## In2AlGaP3As (space group Pmm2, orthorhombic)
PBE results
unit-cell edge length a: 4.089 Å
length of lattice vector b: 8.155 Å
lattice parameter c: 5.802 Å
density: 4.241 g/cm³
mean nearest-neighbor separation: 2.459 Å
distance from indium to the closest atom in its first coordination shell: 2.554 Å

## MnP-type WP
PBE results
unit-cell edge length a: 5.755 Å
length of lattice vector b: 3.270 Å
lattice parameter c: 6.252 Å
density: 12.13 g/cm³
mean nearest-neighbor separation: 2.475 Å
distance from phosphorus to the closest atom in its first coordination shell: 2.475 Å
expt.: a = 5.717, b = 3.238, c = 6.219 Å (diffraction, on the paper's own axes), density 12.3 g/cm³ (MnP-type)

## Re3B (space group Cmcm, orthorhombic), uniaxial strain ∥ [100]: +2%, transverse dimensions constant
PBE results
theoretical band gap: 0.00 eV
expt.: unstrained Re3B (Cmcm): band gap 0 eV (a metal, no gap)

## rutile GeO2, under 15 GPa
rigid-ion Morse (force field) results
volume per atom: 9.0 Å^3/atom
expt.: GeO2 (P42/mnm) at ambient pressure: volume 9.26 Å³/atom (diffraction)